Formula  Symmetry  Case  Method  Result  expt.
rock-salt niobium(IV) carbide  No. 225  +0.75% biaxial strain parallel to (001)  MEAM (force field)  V/N 12.0 Å³ per atom  unstrained NbC (Fm-3m): volume 11.16 Å³/atom (diffraction)
ScVH2  Pmmm  -  GGA-PBE  mass density 3.902 g/cc; average nearest-neighbour interatomic distance 1.846 Å; lattice parameter a 2.921 Å; lattice constant b 3.071 Å; lattice constant c 4.646 Å; ⟨d⟩ from the V site to its 4 NNs 1.795 Å  -
tetragonal HfTi₄N₅  No. 87  -4.5% biaxial strain parallel to (100)  GFN1-xTB (tight binding)  strain energy 51.85 meV atom⁻¹; half-trace of the in-plane stress tensor (compression negative) -21.50 GPa  -
monoclinic InGaBN₃  No. 8  -  PET-OMAD-S+D3(BJ) (machine-learned potential)  ΔHf -0.46 eV per atom  -
rhombohedral FeMnSSe  No. 160  -  HSEsol  magnetic moment per atom 1.25 μ_B/atom  -
fluorite-type PtAl2  Fm-3m  -  GGA-PBE  minimum optical phonon frequency ω_min at the Γ point (imaginary modes negative) 218.5 cm^-1  -
rhombohedral Mn₂HfTiO₆  No. 146  -  GGA-PBE  ΔHf -2.45 eV per atom  -
WMoS₄  -  freestanding sheet  GGA-PBEsol  computed energy gap 1.65 eV  -
monoclinic Ge₄S₃Se₅  No. 5  +2% biaxial strain parallel to (001)  SevenNet-l3i5 (machine-learned potential)  V/N 28.8 Å³ per atom  -
trigonal RhRu₂Ag  No. 156  -  PET-OMat-S (machine-learned potential)  c44 59.86 GPa; ν_VRH 0.297; longitudinal sound velocity vl (polycrystalline) 5.219 km s⁻¹; polycrystalline transverse sound velocity 2.807 km s⁻¹; Debye temperature ΘD from the average sound velocity 379.8 K  -
Nb4VN5  P-6m2  -2% biaxial strain in the (0001) plane  GGA-PBE  N(E) within ~0.2 eV of EF 0.120 states/eV per atom  -
trigonal NaLiS₂  No. 156  biaxially strained by +1.5% in the (0001) plane, cell otherwise fixed  TASK  conduction-band effective mass 0.71 m0  -
tetragonal Pb₂HfSnO₆  No. 107  under 2 GPa  SevenNet-0 (machine-learned potential)  V/N 14.1 Å³ per atom  -
beta-tin(II) selenide  -  +2% biaxial strain parallel to (010)  LDA  strain energy 7.571 meV atom⁻¹; half-trace of the in-plane stress tensor (compression negative) 2.493 GPa  -
rhombohedral Ga₂AlB₃N₆  No. 146  under 1.5 GPa  HSE06@PBE  computed energy gap 3.17 eV  -
tetragonal LiSnO₃  No. 99  -  GGA-PBE  V/N 14.0 Å³ per atom  -